Q: What does hybrid DFT (HSE06) give for a (10-10) thin film of MgSc2B6 (about 14 Å thick ({11-20} on the underlying hexagonal axes), with Y for the outermost Sc) (remark: doubtful)?
A: The work function is 2.90 eV.

Task: estimate the DFT (LDA) result for KRbAsOF5 in Imm2.
Answer: mean electron effective mass 0.91 electron masses

Q: What does vdW-DF2 give for a sheet of MgMn2Cl6 in C2/m (2 layers) (remark: not the ground state)?
A: The electron affinity is 5.27 eV.

Q: What does DFT (r2SCAN) give for a (11-20) slab of hexagonal LaPdSi in P63/mmc (8.4 Å film)?
A: The surface energy is 1.37 J/m².

Q: What does r²SCAN+D3(BJ) give for tetragonal Sc4RuZn in P4/mmm?
A: The volume is 19.9 Å³ per atom.

Task: estimate the SevenNet-l3i5 (machine-learned potential) result for a (110) slab of cubic zinc peroxide (3.4 Å film).
Answer: surface energy 0.91 J/m²

Task: estimate the MACE-MPA-0 (machine-learned potential) result for orthorhombic BaMg2O3 in Immm.
Answer: volume 13.7 Å³ per atom

Q: What does DFT (PBEsol) give for the (110) surface of MgYAuCu in F-43m (9.5 Å film)?
A: The work function is 3.32 eV.

Q: What does DFT (r2SCAN) give for GdScO3 in Pnma?
A: The formation energy is -3.81 eV per atom.

Q: What does DFT (r2SCAN) give for the neutral point defect v(Al) (next to 8 Cu) in trigonal RuNiCu8Al2 in P3m1 (36-atom cell, from the pure elements) (remark: doubtful)?
A: The formation energy is 1.48 eV.

Task: estimate the HSE12 result for orthorhombic Rb2AgNbS4 in Fddd.
Answer: theoretical smallest direct gap 3.491 eV

Task: estimate the DFT (r2SCAN) result for a (11-20) slab of trigonal Hf10Ga6C in P-31m (7.9 Å film).
Answer: surface energy 2.12 J/m²

Q: What does HISS give for a (010) thin film of CaPb2Te3 (about 10 Å thick, with Ba for the outermost Ca)?
A: The theoretical smallest direct gap is 1.817 eV.

Task: estimate the DSH result for the neutral point defect S(Si) in triclinic BaAg2SiSTe3 in P1 (32-atom cell).
Answer: theoretical widest gap near the Fermi level 0.972 eV and theoretical gap between filled and empty levels 0.972 eV

Q: What does DFT (PBEsol) give for a neutral Ga vacancy in MnGaGe in I4/mmm (30-atom cell)?
A: The density of states within about 0.4 eV of the Fermi level is 0.519 states/eV per atom, the spin polarisation near the Fermi level is -34.02 %, the net spin moment of the cell is 18.33 μB and the largest spin moment on one atom is 1.948 μB.

Measurements on undoped YVO4 (I41/amd) find a band gap of 3.78 eV (optical absorption).
Q: What does DD-r²SCANH give for the point defect As(V) in zircon-type yttrium orthovanadate (1 in 8)?
A: The theoretical widest gap near the Fermi level is 5.694 eV and the theoretical gap between filled and empty levels is 5.694 eV.